Calculated properties

crystal & symmetry & case & experiment & method & remark & result \\
\hline
CdCl2-type NiCl2 & R-3m & - & - & PBE+D3(BJ) & - & magnetic moment per atom 0.67 μB per atom \\
demicheleite-(I) (BiSI) & Pnma & - & band gap 1.63 eV (band-edge photoluminescence peak at room temperature) & PBE+D3(BJ) & - & computed energy gap 1.71 eV \\
Rb4IrAuC4 & P-3m1 & (11-20) surface, 5.5 Å film & - & PBE & - & surface energy per unit area 0.17 J m-2 \\
Cd & I4/mmm & (001) surface, 13.0 Å film & Cd (phase not stated): mean surface energy 0.67 J/m² (573 K) & PBEsol & - & surface energy per unit area 0.91 J m-2 \\
AlW$_4$Nb$_2$Ta & P4/mmm, no. 123 & - & - & r2SCAN+rVV10 & - & density of states within about 0.4 eV of the Fermi energy 0.792 states/eV per atom \\
lacunar spinel Ta$_4$GaSe$_8$ & - & (001)-oriented surface, 10.3 Å thick film & - & PBE & doubtful: it includes the strain energy of another functional's geometry & surface energy per unit area 0.27 J m-2 \\
Hf2TiS6 & C2/m & sheet, 1 layer & - & LDA & - & ionization energy 6.35 eV \\
Zn$_2$PI & R3m, no. 160 & - & - & PBE+D3(BJ) & - & formation energy per atom -0.35 eV/atom \\